First-principles data

According to GGA-PBEsol, monoclinic La2Zn3In5 (space group C2, no. 5) has a volume per atom of 23.5 Å³/atom. According to GGA-PBEsol, monoclinic PtCu (space group C2, no. 5) has a volume per atom of 13.4 Å³/atom. At the GGA-PBEsol level, SrPb2Se3 (space group Immm) shows a volume per atom of 29.0 Å³/atom. At the GGA-PBEsol level, PtGe6S2Se5 (space group C2/m) (at 1 GPa) shows a volume per atom of 20.2 Å³/atom. At the rVV10 level, orthorhombic CdSnS2 (space group Amm2, no. 38) shows a volume per atom of 24.0 Å³/atom. According to vdW-DF, trigonal In3AlNAs3 (space group P3m1, no. 156) has a volume per atom of 26.1 Å³/atom. At the r²SCAN level, CrSi (space group P213) (-4.5% uniaxial strain along [110]) shows a volume per atom of 11.6 Å³/atom. Experiment gives unstrained CrSi (P213) a volume of 12.33 Å³/atom (diffraction). At the r²SCAN level, In2B2As3Sb (space group Fmm2) shows a volume per atom of 21.7 Å³/atom. At the r²SCAN level, tetragonal BaMgAu (space group P4/nmm, no. 129) shows a volume per atom of 30.6 Å³/atom. At the mBEEF level, tetragonal ordered Mg0.4Cd0.6S (space group I-4m2, no. 119) shows a volume per atom of 24.4 Å³/atom. According to r²SCAN+rVV10, H2Mn2O3 (space group P-3m1) (remark: not the ground state) has a volume per atom of 9.5 Å³/atom. At the OFR2 level, tetragonal Sc4CP2 (space group I4/mmm, no. 139) shows a volume per atom of 17.5 Å³/atom. According to PET-MAD-S 1.6 (machine-learned potential), Cd2Hg4S3Se3 (space group Cm) (-0.8% biaxial strain in the (100) plane) has a volume per atom of 27.5 Å³/atom. According to r²SCAN, rock-salt ScSe (space group Fm-3m) has a volume per atom of 20.4 Å³/atom. As measured, it has a volume of 20.09 Å³/atom (diffraction). According to HSE, rock-salt SrO (space group Fm-3m, no. 225) (+3% biaxial strain in the (110) plane) has a volume per atom of 18.0 Å³/atom. Measurements on unstrained SrO (Fm-3m) find a volume of 14.99 Å³/atom (diffraction). At the r²SCAN level, BaAu4Bi4 (space group I4/m) shows a volume per atom of 28.7 Å³/atom.